PET-OMAD-S (machine-learned potential) predicts that Pt2LaSi (space group R-3m) has a shear modulus (VRH average) of 27.37 GPa, a VRH Young's modulus of 76.35 GPa, an elastic constant C11 of 186.6 GPa, an elastic constant C12 of 107.9 GPa, an elastic constant C13 of 88.18 GPa and an elastic constant C33 of 156.0 GPa.
r2SCAN+D3(BJ) predicts that NiAs-type magnesium selenide (+1.5% biaxial strain in the (0001) plane) has a V/N of 21 Å3/atom.
vdW-DF-C09 gives Sc2ZrN3 (space group I4/mmm) (remark: doubtful: it includes the strain energy of another functional's geometry) an E_form of -2.4 eV/atom.
r²SCAN predicts that Ba3SrCd2Sb4 (space group Cm) has a me* of 0.31 m₀.
rVV10 gives Zn2PbSrO2S2 (space group P3m1) a shear modulus (VRH average) of 28.78 GPa, a VRH Young's modulus of 75.63 GPa, an elastic constant C11 of 110.8 GPa, an elastic constant C12 of 51.75 GPa and an elastic constant C13 of 47.70 GPa.
PET-MAD-S 1.6 (machine-learned potential) predicts that AgPtMg2 (space group Fm-3m) has an E_form of -0.6 eV/atom.
r2SCAN+D3(BJ) gives tetragonal yttrium niobate (space group I41/a) (-0.75% uniaxial strain along [001]) a V/N of 12 Å3/atom. Experimentally, unstrained YNbO4 (C2/c) has a volume of 12.22 Å³/atom (diffraction).
r²SCAN predicts that In2Zn2NiPdNb2 (space group P-4m2) has a density of states within about 0.2 eV of the Fermi energy of 0.778 states/eV per atom.